Simulation summary

Calculations on monoclinic gold chromium manganese oxide (AuCr2MnO4) (C2/m, No. 12) with DFT (PBE) yield a density of 7.331 g/cm³, a mean distance to the nearest neighbour of 1.993 Å, a lattice constant a of 12.19 Å, a lattice constant b of 3.037 Å, a lattice constant c of 5.192 Å and a β of the conventional cell of 98.14 °.
Calculations on orthorhombic ordered Si0.25Ge0.75O2 (Immm, No. 71) (-3% biaxial strain in (001), no Poisson relaxation) with PET-OMat-S (machine-learned potential) yield an energy relative to the unstrained cell of 38.02 meV/atom and a mean in-plane stress, positive in tension of -23.48 GPa.
In the lab, Cd0.25Zn0.75S (alloy, P63mc) shows a band gap of 3.2 eV (film, optical absorption). With HSE06@PBE, we obtain for trigonal ordered Cd0.25Zn0.75S (P3m1, No. 156) (-1.2% uniaxial deformation along [1-100]) a calculated smallest direct gap of 2.649 eV.
Calculations on CuPt-ordered In0.5Ga0.5As (ε_biax = -2% in the (0001) plane) with DFT (PBEsol) yield a lattice constant a of 4.073 Å, a lattice constant c of 20.65 Å, a density of 5.615 g/cm³, a mean distance to the nearest neighbour of 2.482 Å, a shortest distance from Ga to its first shell of neighbours of 2.442 Å and a longest distance from Ga to its first shell of neighbours of 2.480 Å.
Calculations on trigonal Al-Pd compound Al3Pd2 (P-3m1, No. 164) (with the lattice vectors of Al3Ni2) with DFT (PBEsol) yield a mean distance to the nearest neighbour of 2.382 Å and a mean distance from the Pd site to its 11 nearest neighbours of 2.545 Å.
Calculations on PtPdSi2 (P21/m) (-1.5% uniaxial strain along [100]) with DFT (PBEsol) yield a longest distance from Pt to its first shell of neighbours of 2.919 Å and a mean transverse strain of 0.486 %.
Calculations on Ga2S2Se (P-3m1) (at 1.5 GPa) with rVV10 yield a calculated band gap of 0.00 eV.
With PET-OMat-S (machine-learned potential), we obtain for trigonal Mn-Ru-Co-Sn compound MnRuCo2Sn2 (P-3m1, No. 164) an energy of formation of -0.06 eV/atom.
Calculations on monoclinic S3 Se4 Te1 W4 (Cm, No. 8) with PET-OMAD-S+D3(BJ) (machine-learned potential) (remark: without LO-TO splitting) yield a top optical phonon of 406 cm-1.
Calculations on a 2D sheet of zirconium tin selenide (ZrSnSe4) (with the lattice vectors of VSnSe4) with rev-vdW-DF2 yield a work function of 5.86 eV.
Calculations on orthorhombic lanthanum titanium aluminum oxide (La3TiAl2O9) (Cmmm, No. 65) with DFT (PBEsol) yield a density of states within about 0.4 eV of the Fermi level of 0.258 states/eV per atom and a spin polarisation near the Fermi level of 32.06 %.
With rSCAN, we obtain for WPI (P-6m2) (at 8 GPa) a density of states within about 0.2 eV of the Fermi level of 0.431 states/eV per atom.
Calculations on rhombohedral Mg2 O6 Si1 Sn1 (R3, No. 146) (+3.6% uniaxial deformation along [0001]) with HSEsol yield a calculated smallest direct gap of 4.990 eV.
Calculations on rhombohedral manganese mercury telluride (MnHgTe2) (R3m, No. 160) with DFT (PBEsol) (remark: not the ground state) yield a volume of 32.2 Å³/atom.
Calculations on orthorhombic cesium rubidium strontium chloride (CsRbSr2Cl6) (Amm2, No. 38) (ε_biax = +0.5% in the (001) plane) with r2SCAN meta-GGA yield a longest distance from Sr to its first shell of neighbours of 2.926 Å and a strain normal to the (001) plane of -0.814 %.
With SCAN, we obtain for tetragonal ordered Hf0.5Ti0.5O2 (I-4m2, No. 119) (ε_biax = +1.5% in the (110) plane) a mean electron mass of 0.84 m_e.
With EAM (force field), we obtain for rhombohedral Cu-Ni-Al compound Cu3NiAl4 (R3, No. 146) a lowest optical phonon at the zone centre (negative if imaginary) of 67.85 cm⁻¹.
Calculations on Ni4GeSi3 (P21) with SevenNet-l3i5 (machine-learned potential) yield a bulk modulus of 169 GPa.
With EAM (force field), we obtain for cubic Pt-Cu-Ti compound PtCuTi (F-43m, No. 216) (remark: doubtful: the cell is unstable against strain in DFT) an elastic constant C11 of 153.5 GPa, an elastic constant C12 of 115.1 GPa and an elastic constant C44 of -10.94 GPa.
With PET-OMat-S (machine-learned potential), we obtain for monoclinic silver copper oxide (AgCu7O4) (C2/m, No. 12) a volume of 13.8 Å³/atom.
Measurements on unstrained LiCuVO4 (orthorhombically distorted inverse spinel, Imma) find an ordered moment of 0.31 μB (single crystal, for Cu, elastic neutron diffraction). Calculations on orthorhombic LiCuVO4 (-4.5% biaxial strain in (010), no Poisson relaxation) with DFT-LDA (remark: doubtful: it relaxed to a cell whose proportions differ from the given one's by over 8%) yield a largest spin moment on one atom of 0.507 μB, an energy relative to the unstrained cell of 38.97 meV/atom and a mean in-plane stress, positive in tension of -19.04 GPa.
With DFT (PBE), we obtain for a 2D sheet of ordered W0.5Mo0.5Se2 an ionization energy of 5.21 eV.
In experiments on Si (Fd-3m), the bulk modulus is 98 GPa (diamond). With DFT-LDA, we obtain for Si a bulk modulus of 97 GPa.
With MACE-MPA-0 (machine-learned potential), we obtain for tetragonal O2 P2 Te1 (I4/mmm, No. 139) an energy of formation of -0.22 eV/atom.